Calculated properties

## tetragonal CoCu2Al3 in P4/mmm, neutral Cu-site vacancy, 24-atom cell, from the pure elements
MACE-MPA-0 (machine-learned potential) results
defect formation energy: 0.42 eV

## NbP in I41md, (110) surface, 3.5 Å film
PBE results
remark: doubtful: it includes the strain energy of another functional's geometry
surface energy per unit area: 2.13 J/m²

## Zr2CS MAX phase, substitutional N impurity at the C site, 25% N
r2SCAN results
a-axis length: 3.424 angstrom
c: 12.13 angstrom
doped-site bond distance d_avg, averaged over the 6 nearest neighbours: 2.293 angstrom
per-atom volume change ΔV/V0: -0.856 %

## B27 TiSi, (010) facet, 3.6 Å film
WC results
total density of states (TDOS) at EF: 0.668 states/eV per atom

## orthorhombic GeSc2SeTe3 in Imm2
HSE06 results
computed minimum vertical band gap: 1.073 eV

## rocksalt LiH, (110) facet, 9.9 Å film
PBE results
computed minimum vertical band gap: 2.951 eV

## pyrite-type CoTe2, (110) facet, 6.7 Å film
LDA results
computed E_gap: 0.00 eV
experiment: bulk CoTe2 (Pnnm): band gap 0 eV (a metal, no gap)

## cubic Sr4Bi3 in I-43d
WC results
remark: doubtful: the average over energy may be far from the value at the Fermi level itself, and can even change the other way
N(E) within ~0.4 eV of EF: 0.546 states/eV per atom

## MoSe2, V substituting for Mo in a sheet, 25% V
PW91 results
remark: doubtful: the moment doesn't fit the electron count, so bands are partly filled on this k-mesh
cell spin magnetic moment: 0.520 μB
largest local magnetic moment (spin contribution): 0.246 μB

## Ag6AlSn in Pmm2
r2SCAN results
N(E) within ~0.4 eV of EF: 0.279 states/eV per atom

## monoclinic BeCd4Se2Te3 in Cm, (010) facet, 6.5 Å film
r2SCAN results
surface energy per unit area: 0.32 J/m²

## MoAsBr, substitutional S impurity at the Br site in a sheet, 1 in 12
HSEsol results
remark: doubtful
EA: 5.95 eV

## rhombohedral W4SeS7 in R3m
r2SCAN results
remark: doubtful: it includes the strain energy of another functional's geometry
formation enthalpy: -0.87 eV per atom

## trigonal AgCuAl3 in P3m1, (11-20) facet, 8.4 Å film
PBEsol results
computed E_gap: 0.00 eV

## rhombohedral K4BePAs in R3m, (11-20) facet, 5.7 Å film
LDA results
EA: 0.75 eV

## 3C-SiC in F-43m, substitutional Sn impurity at the Si site, 1 in 16
PBE results
remark: doubtful
substitution energy E_sub: 2.71 eV

## rocksalt PbTe in Fm-3m, (110) facet, 4.6 Å film
HSE06@PBE results
ionization potential (IP): 5.06 eV
experiment: PbTe (Fm-3m): ionisation energy 5 eV (photoemission threshold)

## hexagonal Be3Ga in P-6m2
PBEsol results
a-axis length: 2.464 angstrom
c: 8.339 angstrom
mass per unit volume: 3.663 g/cc
⟨dNN⟩: 2.296 angstrom
avg. distance from Ga to its 12 NNs: 2.644 angstrom

## monoclinic CoNbO4 in C2/m, (100) facet, 11.5 Å film
PET-OMAD-S (machine-learned potential) results
surface energy per unit area: 1.53 J/m²

## zincblende BP in F-43m, (110) facet, 11.2 Å film
HSE06@PBE results
ionization potential (IP): 5.97 eV

## GeO2, (101)-oriented slab, about 7 Å thick
PBE0@PBE results
EA: 5.71 eV

## trigonal Ru2Ni2SiGe in P3m1, (11-20) facet, 4.1 Å film
PBE results
N(E) within ~0.2 eV of EF: 1.187 states/eV per atom

## monoclinic In2GaAl2P5 in Cm, substitutional Sb impurity at the P site (site 3 of 5), 1 in 15
LDA results
computed largest gap near EF: 1.207 eV
computed energy of the lowest unoccupied state relative to the highest occupied state: 1.207 eV

## ZnF2, (001) film, about 8 Å thick, with Mg for the outermost Zn
PBEsol results
ionization potential (IP): 7.05 eV

## zincblende SiGe, (110) facet, 21.8 Å film, hydrogen-capped
optB86b-vdW results
ionization potential (IP): 4.58 eV

## hexagonal Ac3In in P6_3/mmc, neutral Ac-site vacancy, 24-atom cell
r2SCAN results
N(E) within ~0.4 eV of EF: 1.069 states/eV per atom

## TiWAl6 in C2/m
EAM (force field) results
remark: doubtful: it relaxed to a cell whose proportions differ from the given one's by over 8%
shear modulus (VRH average): 25.56 GPa
Young's modulus (Voigt–Reuss–Hill average): 69.42 GPa

## trigonal MgSnN2 in P3m1, (11-20) facet, 6.9 Å film
vdW-DF2 results
computed minimum vertical band gap: 0.479 eV
experiment: bulk MgSnN2 (alloy, Fm-3m): band gap 2.3 eV

## MoReS2Te2 in Imm2, neutral Re interstitial, 24-atom cell, from the pure elements
PET-OMAD-S (machine-learned potential) results
defect formation energy: 3.54 eV

## tetragonal LaRhGe3 in I4mm, (100) facet, 4.4 Å film
PBEsol results
surface energy per unit area: 1.17 J/m²

## orthorhombic ZrTiN2 in Amm2, neutral N-site vacancy (site 2 of 6), 24-atom cell
r2SCAN results
N(E) within ~0.4 eV of EF: 0.424 states/eV per atom

## ferrite (Fe), (110) facet, 6.0 Å film
BLYP results
electron work function: 4.15 eV
experiment: work function 5.05 eV (bcc, single crystal, (110) face)